Computed values

Calculations on beta-Ge₃N₄ (space group P6₃/m, hexagonal) (+1.6% uniaxial strain along [0001], other dimensions held) with r2SCAN yield a calculated smallest direct gap of 2.529 eV.
Calculations on 3C-SiC (space group F-43m) with PBE yield an energy of formation of -0.2 eV/atom. Experimentally, it has a formation enthalpy of -65 kJ/mol, or -0.337 eV/atom (β, 298.15 K).
Calculations on BiCrO₃ (space group R32, rhombohedral) (-2% uniaxial strain along [0001]) with PET-OMat-S (machine-learned potential) (remark: without LO-TO splitting) yield a top optical phonon of 590 cm-1.
With PBE, we obtain for PtNiCu₆ (space group P4/mmm, tetragonal) (+4.5% biaxial strain in the (001) plane) a density of states within about 0.2 eV of the Fermi level of 0.472 states/eV per atom, an energy relative to the unstrained cell of 11.52 meV/atom and a mean in-plane stress, positive in tension of 2.745 GPa.
With PBEsol0, we obtain for NiTa₂O₆ (space group P-1, triclinic) (+2% biaxial strain in the (001) plane) a calculated band gap of 4.9 eV.
Calculations on CsPbFBr₂ (space group P4/mmm, tetragonal) (-2.25% uniaxial strain along [110]) with GLLB-SC yield a mean electron mass of 0.26 m_e.
Calculations on Pb₂NiWO₆ (space group Fm-3m, cubic) (-1% uniaxial strain along [001]) with PBEsol yield a volume of 12 Å³/atom.
Calculations on NaTaO₃ (space group Pnma, orthorhombic) (at 8 GPa) with LDA yield a density of 7.787 g/cm³, a mean distance to the nearest neighbour of 2.009 Å and a shortest distance from Ta to another atom of 1.951 Å. As measured, NaTaO3 (perovskite type, Pnma) at ambient pressure has a density of 7.119 g/cm³ (X-ray cell volume).
Calculations on TaW₂MoN₄ (space group P3m1, trigonal) (-1.2% biaxial strain in the (0001) plane) with PBEsol yield a lattice constant a of 2.933 Å, a lattice constant c of 12.62 Å, a density of 12.38 g/cm³, a mean distance to the nearest neighbour of 1.976 Å, a shortest distance from W to its first shell of neighbours of 1.957 Å and a longest distance from W to its first shell of neighbours of 2.078 Å.
Calculations on CaGa2 (space group P63/mmc) (+1% biaxial strain in the (0001) plane) with r2SCAN (remark: without LO-TO splitting) yield a top optical phonon of 239 cm-1.
With bond-order (force field), we obtain for ZnTe (space group F-43m, cubic) (+1% biaxial strain in the (111) plane) a volume of 28 Å³/atom. In the lab, unstrained ZnTe (F-43m) shows a volume of 28.22 Å³/atom (diffraction).
Calculations on SrGaGeH (space group P3m1, trigonal) with PBE yield a volume of 20 Å³/atom.
With PET-OMat-S (machine-learned potential), we obtain for ZnMnTe₂ (space group P-3m1, trigonal) (remark: not the ground state) an energy of formation of -0.1 eV/atom.
Calculations on hexagonal MoP with r2SCAN yield a resistivity times mean free path, ρλ (in the basal plane) of 13.11 10⁻¹⁶ Ω m² and a resistivity times mean free path, ρλ (along c) of 9.184 10⁻¹⁶ Ω m².
With PET-OMat-S (machine-learned potential), we obtain for Ti₂Cd (space group I4/mmm, tetragonal) a volume of 18 Å³/atom. As measured, Ti2Cd (I4/mmm) has a volume of 18.36 Å³/atom (diffraction).
Calculations on zinc-blende BP (+2.25% biaxial strain in the (001) plane, other dimensions held) with GFN1-xTB (tight binding) yield an energy relative to the unstrained cell of 14.28 meV/atom and a mean in-plane stress, positive in tension of 8.090 GPa.
Calculations on Ir₂Pd (space group I4/mmm, tetragonal) (-4.5% uniaxial strain along [001], other dimensions held) with PBE yield a lowest optical phonon at the zone centre (negative if imaginary) of 145.3 cm⁻¹.
Calculations on CuSn₄ (space group Ccce, orthorhombic) with PBE yield a lattice constant a of 6.409 Å, a lattice constant b of 12.05 Å, a lattice constant c of 6.396 Å, a density of 7.239 g/cm³, a mean distance to the nearest neighbour of 2.806 Å and a shortest distance from Sn to its first shell of neighbours of 2.806 Å.
With rSCAN, we obtain for HfSiC2 (space group P3m1) (on the lattice of TiSiC2) a mean electron mass of 0.72 m_e.
With PBEsol, we obtain for CoNi3GeSi3 (space group Pm) (+3% biaxial strain in the (010) plane) a volume of 12 Å³/atom.
Calculations on ScCu2InO4 (space group C2/m) (-3% biaxial strain in the (001) plane, other dimensions held) with LDA yield a calculated smallest direct gap of 1.656 eV.
With PBEsol, we obtain for Ge3Si3N8 (space group P3) (remark: doubtful) an energy of formation of -0.7 eV/atom.
Calculations on YAgSTe (space group Pmm2) with GW (G0W0 from PBEsol) yield a calculated smallest direct gap of 1.302 eV.
Calculations on a 2D sheet of ordered WTe₀.₇₅S₁.₂₅ (-1.5% biaxial strain in its plane) with PBEsol yield a mean distance to the nearest neighbour of 2.480 Å, a height between the outermost atoms of 3.499 Å, a shortest distance from W to its first shell of neighbours of 2.366 Å and a longest distance from W to its first shell of neighbours of 2.814 Å.
Calculations on W₄Ag (space group I4/mmm, tetragonal) with PBE yield a volume of 17 Å³/atom.
Calculations on RuCoSi2 (space group P21) (+1.2% shear strain between [010] and [100]) with PBEsol yield a net moment of 0.2 μB/atom.
Calculations on ordered Ge₀.₅Si₀.₅O₂ (space group Cmmm, orthorhombic) with PBEsol (remark: without LO-TO splitting) yield a top optical phonon of 872 cm-1.
Calculations on AgSbSe₂ (space group P3m1, trigonal) (at 2 GPa) with AM05 yield a volume of 28 Å³/atom.
Calculations on face-centered cubic Al (started as fcc) with PBE yield a density of states within about 0.2 eV of the Fermi level of 0.411 states/eV per atom, a mean Fermi velocity of 14.32 10⁵ m/s, a shear modulus (Hill average) of 28.78 GPa, a Young's modulus (Hill average) of 77.00 GPa, an elastic constant C11 of 112.1 GPa and an elastic constant C12 of 62.62 GPa. As measured, Al (Fm-3m) has a shear modulus of 26 GPa (bulk), a Young's modulus of 70 GPa (thin rod), a C11 of 108.2 GPa (fcc) and a C12 of 61 GPa (fcc, single crystal).
Calculations on InAlNSb (space group P3m1, trigonal) with MACE-MPA-0 (machine-learned potential) yield a bulk modulus of 60 GPa.
Calculations on ZnSe (space group P3m1, trigonal) with GLLB-SC yield a hole mass (harmonic mean over directions) of 0.282 m_e. When ZnSe (zincblende, F-43m) is measured, the hole mass is 0.6 m_e (300 K).
With MACE-MPA-0 (machine-learned potential), we obtain for LuVIn (space group Fmm2, orthorhombic) (+0.75% biaxial strain in the (010) plane) an energy relative to the unstrained cell of 0.920 meV/atom and a mean in-plane stress, positive in tension of 0.905 GPa.